compound; space group; theory; low-frequency dielectric constant; experiment
monoclinic Ag2 S3 Sn1 Te1 Zn1; Cm; r2SCAN and r2SCAN+rVV10; 10.9; -
monoclinic As2 O7 Sr1 Zn1; P21/c; DFT-r2SCAN; 8.4; -
cubic O7 Pt2 Sc2; Fd-3m; DFT-r2SCAN; 17.7; -
La4N2Te2S; C2/m; r2SCAN and r2SCAN+rVV10; 20.2; -
PrBi2O4I; P4/mmm; DFT-r2SCAN; 31.9; -
NaGeNbO5; P21/c; DFT-r2SCAN; 15.1; -
CrGeMoO6; P42nm; r2SCAN+U and HSE06; 19.4; -
rhombohedral Ba3 O9 Rh2; R-3c; r2SCAN and HSE06; 17.2; -
rorisite (CaClF); P4/nmm; DFT-r2SCAN; 9.8; -
calcium ferrite-type MgAl2O4; Pnma; DFT-r2SCAN; 14.9; MgAl2O4 (spinel, Fd-3m): static permittivity = 8.25 (0.03 K, coplanar waveguide resonator frequencies)
hexagonal Be1 In1 La3 S7; P63; DFT-r2SCAN; 18.2; -
orthorhombic O24 V1 Zr11; Pmm2; r2SCAN+U and HSE06; 52.8; -
monoclinic Ca2 Mg1 O7 Si2; P21/c; DFT-r2SCAN; 12.1; Ca2 Mg1 O7 Si2 (P-421m): static permittivity = 11.7 (in the basal plane, 295 K, capacitance)
triclinic In2 Rb4 S5; P-1; r2SCAN and r2SCAN+rVV10; 10.7; -
trigonal Ba1 Ca2 Mg1 O8 Si2; P-3; DFT-r2SCAN; 12.6; -
Cu3GeO2(PO4)2; P21/m; r2SCAN and HSE06; 7.8; -